First-principles data

| Formula | Symmetry | System | observed | Functional | Remark | Highest Γ-point phonon frequency [cm-1] |
|---|---|---|---|---|---|---|
| bronze-phase TiO$_2$ | - | - | TiO2 (C2/m): highest zone-centre phonon = 857 cm⁻¹ (nanostructure, Raman spectroscopy) | GGA-PBEsol | without LO-TO splitting | 836 |
| BCl | P42/nmc | at 1.5 GPa | BCl (P42/nmc) at ambient pressure: highest zone-centre phonon = 1302 cm⁻¹ (Raman and infrared spectroscopy) | rVV10 | without LO-TO splitting | 1353 |